Computed values

According to PBEsol, the (11-20) surface of hexagonal GOS (t_film = 3.8 Å) has a largest local magnetic moment (spin contribution) of 6.786 μ_B.
At the r2SCAN level, a neutral vacancy on the Hg sublattice (VHg) (site 2 of 2) in Cd4Hg2Se3Te3 in #6 (supercell of 24 atoms) shows an average outward displacement of the defect's nearest neighbors of -0.244 Å and a max. displacement of host atoms of 0.340 Å.
According to r2SCAN, the (101) surface of Mg2NbPd3 in #123 (t_film = 14.1 Å) has a WF of 3.9 eV.
At the r2SCAN level, Pd3S in #63 shows an a of 7.360 Å, a b-axis length of 5.351 Å and a c lattice constant of 6.410 Å.
According to HSE06, the (100) surface of RbLiZnO2 in C2/m (14.3 Å film) has a calculated energy band gap of 2.8 eV.
According to vdW-DF-cx, Cu on the Rh site (CuRh) in Ir2MoRh in #63 (on 1 of 8 sublattice sites) (remark: doubtful: it includes the strain energy of another functional's geometry) has a ΔE_sub of 1.1 eV.
According to PBEsol, the (11-20) surface of N2STh2 in #164 (t_film = 15.9 Å) has a calculated energy band gap of 1.4 eV.
According to HSE06, AuPd3Sr4Zn4 in #6 has a mean density of states in a window of roughly ±0.4 eV centred on EF of 0.387 states/eV per atom and a formation energy referenced to the Pnma phases of SrPdZn and SrAuZn of 3.392 meV/atom.
According to HSE06+D3(BJ), a neutral H vacancy in PH4Br in P4/nmm (48-atom cell, from the pure elements) (remark: doubtful: it includes the strain energy of another functional's geometry) has an E_form of 1.7 eV.
At the r2SCAN+D3(BJ) level, Hg substituting for In (site 2 of 3) in YSc3In3N7 in Cm (1 in 9) shows a ΔE_sub of 3.5 eV.
According to r2SCAN, the (100) surface of Cs2I4Mg in #139 (t_film = 5.8 Å) has a specific surface energy of 0.1 J m-2.
At the r2SCAN level, Co4Ge4Hf3 in #12 shows a mean density of states in a window of roughly ±0.4 eV centred on EF of 0.626 states/eV per atom.
According to PBEsol, a neutral vacancy on the Al sublattice (VAl) in Al2As7Ga6Sb in #25 (32-atom supercell, referenced to the pure elements) (remark: doubtful) has an E_form of 3.5 eV.
At the r2SCAN+SOC level, the (11-20) surface of N3Ta2W in #187 (t_film = 5.8 Å) shows a WF of 4.6 eV.
At the r2SCAN+rVV10 level, CrPS4 in C2/m shows a cell volume per atom of 20 Å³/atom. Measurements on CrPS4 (C2) find a volume of 20.16 Å³/atom (diffraction).
According to PET-OMat-S (machine-learned potential), Co6CuNi3Ru6 in #42 has an isotropic shear modulus μ (Hill approximation) of 97.78 GPa, an E_Hill of 251.0 GPa, a highest phonon frequency at q = 0 for the cell used in the calculation of 282.8 cm⁻¹, a formation energy referenced to the Pmm2 phases of Ru3Co3Cu2 and Ru3Co3Ni2 of 0.171 meV/atom, an isotropic Poisson ratio (VRH) of 0.283 and a longitudinal wave speed cL in a polycrystal of 5.606 km s⁻¹.
At the HSE06 level, GeMn2Ni3 in #166 shows a mean density of states in a window of roughly ±0.4 eV centred on EF of 0.310 states/eV per atom, a spin polarisation in the vicinity of the Fermi level of -27.08 % and a largest local magnetic moment (spin contribution) of 4.331 μ_B.
According to r2SCAN, the (11-20) surface of AlGaP2 in #166 (t_film = 3.8 Å) has a specific surface energy of 0.9 J m-2.
At the optB88-vdW level, Al5GaSr in #99 shows a mean density of states in a window of roughly ±0.4 eV centred on EF of 0.306 states/eV per atom.
According to HSE06, AuCa2P in #8 has a B0 of 37 GPa.
At the r2SCAN+D3(BJ)-ATM level, Si on the P site (SiP) (site 4 of 5) in Al2In4NP5 in #6 (on 1 of 10 sublattice sites) (remark: doubtful: the moment doesn't fit the electron count, so bands are partly filled on this k-mesh) shows a calculated HOMO-LUMO gap of 0.000 eV.
According to HSE06, Na substituting for Mo (site 1 of 2) in MoN in P63/mmc (25% Na) has a mean density of states in a window of roughly ±0.4 eV centred on EF of 0.115 states/eV per atom.
According to PBEsol, a neutral vacancy on the Ba sublattice (VBa) in Al2BaSn2 in #139 (supercell of 25 atoms) has a mean density of states in a window of roughly ±0.4 eV centred on EF of 0.409 states/eV per atom.
At the r2SCAN level, Mo on the P site (MoP) in Ag3PSe4 in #218 (on 1 of 4 sublattice sites) shows an a of 7.274 Å, an average distance from the impurity site to the 4 nearest atoms of 2.373 Å and a volume change per atom of 0.651 %.
At the HSE06 level, Cd3S2Se2Te2Zn3 in #8 shows a cell volume per atom of 27 Å³/atom.
At the v2-sregTM level, CoSb2-type rhodium diphosphide shows a median optical transition energy of 3.359 eV.
According to r2SCAN+D3(BJ), a two-dimensional crystal of Ag2Br6Rh in #162 (2 ML) has a nearest-neighbor distance averaged over all atoms of 2.557 Å, a thickness d from the bottommost to the topmost atom of 8.913 Å and a mean interlayer d-spacing of 5.996 Å.
According to SCAN+rVV10, AgAu3Pt4W4 in #107 (remark: doubtful: it includes the strain energy of another functional's geometry) has a ΔHf of -0.2 eV atom⁻¹.
At the LDA level, Ni on the Pt site (NiPt) (next to 3 Mg and 6 Sn) in MgPtSn in #189 (on 1 of 9 sublattice sites) (remark: doubtful: it includes the strain energy of another functional's geometry) shows a ΔE_sub of 0.7 eV.
According to PBEsol, the (010) surface of Pb6Se5 in #12 (t_film = 6.3 Å) has a valence band maximum below the vacuum level of 4.8 eV.
At the LDA level, a (100)-oriented slab of dinickel silicide (Ni2Si) (~8 Å thick) shows a mean density of states in a window of roughly ±0.2 eV centred on EF of 0.363 states/eV per atom.
At the PBEsol level, a neutral Y antisite on the Sn site (YSn) (12-fold site) in SbSn3Y2 in #141 (24-atom supercell, referenced to the pure elements) shows an E_form of 1.1 eV.